hexagonal FeGe (P6/mmm); DFT (r2SCAN); calculated electronic band gap: 0.00 eV; vs measured: band gap 0 eV (hexagonal kagome (CoSn type), metallic, no gap)
tetragonal Sb2 Ti1 (I4/mcm, tetragonal), (101) surface, t_film = 10.8 Å; DFT (PBEsol); near-Fermi-level density of states (DOS, window half-width ≈ 0.2 eV): 0.629 states/eV per atom
orthorhombic Ge1 Sc1 (Cmcm, orthorhombic), (001) surface, t_film = 5.6 Å; DFT (PBEsol); work function φ: 3.69 eV
Hf2TaNb2N5 (Imm2); SCAN; calculated electronic band gap: 0.00 eV